First-principles data

## α-aluminium oxide (space group R-3c), Va_O-F_O complex
DFT-HSE06 results
remark: shallow levels aren't counted
highest thermodynamically stable charge state: 3 e

## Cd3Er (space group Cmcm), isolated As solute atom
DFT-r2SCAN results
remark: it replaces Cd; with a chemical potential of -0.17 eV for the replaced atom
heat of solution with respect to the pure elemental solute: -0.91 eV

## C13H10CdFNO5 (space group P-1), (011) slab, outermost layer H, subsurface CH2, from the bulk band edges
DFT-HSE06 results
valence band maximum below the vacuum level: 6.96 eV

## monoclinic zirconium oxide, Nb_Zr-Cl_O complex
DFT-r2SCAN results
Eb (Cl_O⁺¹ + Nb_Zr⁺¹ ⇌ (Cl_O-Nb_Zr)⁺², positive if bound): -0.21 eV
Eb (Cl_O⁺¹ + Nb_Zr⁰ ⇌ (Cl_O-Nb_Zr)⁺¹, positive if bound): 0.22 eV
Eb (Cl_O⁺¹ + Nb_Zr⁻¹ ⇌ (Cl_O-Nb_Zr)⁰, positive if bound): 0.72 eV
Eb (Cl_O⁰ + Nb_Zr⁻¹ ⇌ (Cl_O-Nb_Zr)⁻¹, positive if bound): 0.60 eV
Eb (Cl_O⁻¹ + Nb_Zr⁻¹ ⇌ (Cl_O-Nb_Zr)⁻², positive if bound): 0.45 eV

## I6Li2U (space group P-31c)
DFT-HSE06 results
computed energy band gap of an isolated layer: 2.71 eV

## wolframite-type ScTaO4 (space group P2/c), O vacancy, site 4g at 0.28 0.39 0.06
DD-RSH-CAM results
remark: further charges may be stable
(+1/+2) thermodynamic transition level above the valence band edge: 4.53 eV
(+1/+2) thermodynamic transition level below the conduction band edge: 2.54 eV
(0/+1) thermodynamic transition level above the valence band edge: 4.82 eV
(0/+1) thermodynamic transition level below the conduction band edge: 2.26 eV
(-1/0) thermodynamic transition level above the valence band edge: 5.97 eV
(-1/0) thermodynamic transition level below the conduction band edge: 1.11 eV

## NiTe2 (space group Pa-3), (110) surface, ending in NiTe over Te
DFT-r2SCAN results
electron work function: 4.84 eV
observed: NiTe2 (P-3m1): work function = 4.5 eV (single crystal, (0001) face, 300 K, low-energy cutoff in two-photon photoemission)

## Cu3SeTaTe3 (space group R3m), (0001) slab, outermost layer Ta, subsurface 3 Te, from the bulk band edges
r²SCAN+rVV10 results
valence band maximum below the vacuum level: 4.09 eV

## kyanite (Al2O5Si), Al_Si center, 2i site at (0.31, 0.29, 0.67)
DD-RSH-CAM results
remark: further charges may be stable
0–0 transition energy for electron capture starting from charge state 0: 7.20 eV
Franck–Condon shift for electron capture at charge 0: 1.84 eV
average phonon energy for electron capture in charge state 0: 76 meV
lower bound on the Huang–Rhys factor S for electron capture in charge state 0: 24.2
classical ΔEb for nonradiative electron capture at charge 0: 3.90 eV
PL peak position for radiative electron capture by the 0 charge state: 5.36 eV

## Au2S4SnSr (space group I222), (010) slab, outermost layer AuS2, subsurface SrSn, from the bulk band edges
DFT-HSE06 results
valence band maximum below the vacuum level: 5.51 eV

## Ba2InSbSe5 (space group Cmc21), Te on Sb's site
DD-RSH-CAM results
remark: By its imaginary polar vibration the perfect crystal would distort at 0 K, and these numbers are for the undistorted form
(-1/+1) thermodynamic transition level above the valence band edge: 0.95 eV
(-1/+1) thermodynamic transition level below the conduction band edge: 0.76 eV

## ordered Cd0.5Zn0.5Se0.5S0.5 (space group R3m), (10-14) slab, outermost layer Zn, subsurface Se, from the bulk band edges
DFT-r2SCAN results
CBM depth below vacuum: 4.99 eV

## manganese tetraphosphide (MnP4) (space group Cc), C_P center, 4a position (0.29, 0.06, 0.52), optimal growth conditions for forming this defect
r²SCAN with HSE06 band edges results
formation energy for EF in the middle of the band gap: 1.58 eV

## 2H-molybdenum(IV) selenide, Br_Se center, in the growth limit that most favours this defect
r²SCAN+rVV10 with HSE06 band edges results
remark: The perfect crystal gains by a distortion that a defect or a carrier set off in another calculation, so it is probably unstable at 0 K, and these numbers are for the undistorted form
formation energy (charge +1, Fermi level at VBM): 0.47 eV
formation energy (charge 0, Fermi level at VBM): 1.43 eV
formation energy (charge -1, Fermi level at VBM): 2.80 eV

## zinc(II) sulfide (ZnS) (space group F-43m), Va_S-mediated N_S diffusion, zinc-blende, charge state -1
DFT-HSE06 results
remark: The lowest form's or the saddle's largest moves, in the smaller cell and then in HSE06, add up to over 0.8 Å, so HSE06's value is less sure
migration energy (Em) for three-dimensional transport: 3.52 eV
peak energy of the highest guest-atom jump: 3.52 eV

## hexagonal antiperovskite Ba3NSb, Va_N center
DFT-HSE06 results
remark: further charges may be stable
(+2/+3) thermodynamic transition level above the valence band edge: 0.26 eV
(+2/+3) thermodynamic transition level below the conduction band edge: 1.18 eV
(+1/+2) thermodynamic transition level above the valence band edge: 1.09 eV
(+1/+2) thermodynamic transition level below the conduction band edge: 0.34 eV
(0/+1) thermodynamic transition level above the valence band edge: 1.43 eV
(0/+1) thermodynamic transition level below the conduction band edge: 0.00 eV